| formula | space group | case | functional | remark | volume per atom [Å³ per atom] | experiment |
|---|---|---|---|---|---|---|
| rutile-type iridium oxide | - | -4.5% uniaxial strain along [001] | PBEsol | - | 10.4 | unstrained IrO2 (P42/mnm): volume 10.68 Å³/atom (diffraction) |
| ZrPbS | P4/nmm | at 0.5 GPa | SevenNet-l3i5 (machine-learned potential) | - | 21.1 | - |
| germanium carbide (GeC) | Pm | - | PET-OMat-S (machine-learned potential) | - | 12.7 | - |
| MnFeCo2 | P4mm | -1% uniaxial strain along [100] | PBEsol | doubtful | 10.2 | - |
| Fe4Co3Ni | P4/mmm | +1.5% uniaxial strain along [110] | MACE-MPA-0 (machine-learned potential) | - | 11.7 | - |
| FeCoNi | Imm2 | +2% biaxial strain in the (001) plane | MEAM (force field) | - | 11.6 | - |
| WTaSe2Te2 | P3m1 | at 4 GPa | optB88-vdW | - | 23.1 | - |
| SnGe | F-43m | - | PET-OMat-S (machine-learned potential) | - | 30.0 | - |
| Fe2Pt3PdNi2 | Pmm2 | -0.8% uniaxial strain along [001] | MACE-MPA-0 (machine-learned potential) | - | 13.8 | - |
| titanium monosulfide (TiS) | P6_3/mmc | - | LDA | - | 13.9 | volume 15.18 Å³/atom (diffraction) |
| Al3Fe | Pm-3m | -3.6% biaxial strain in the (110) plane | PET-OMAD-S (machine-learned potential) | - | 12.8 | - |
| Ba4Bi3 | I-43d | -0.75% biaxial strain in the (111) plane | PBEsol | - | 40.8 | unstrained Ba4Bi3 (I-43d): volume 41.94 Å³/atom (diffraction) |
| Cd5HgS5Se | P3m1 | - | PET-OMAD-S (machine-learned potential) | - | 25.4 | - |
| KLaCr2O6 | P4/mmm | at 2 GPa | r²SCAN | - | 11.1 | - |
| LaLuAl2O6 | R32 | - | optB88-vdW | - | 10.8 | - |
| rock-salt gallium nitride | Fm-3m | +0.8% uniaxial strain along [111] | PET-MAD-S 1.6+D3(BJ) (machine-learned potential) | - | 9.3 | unstrained GaN (P63mc): volume 11.52 Å³/atom (diffraction) |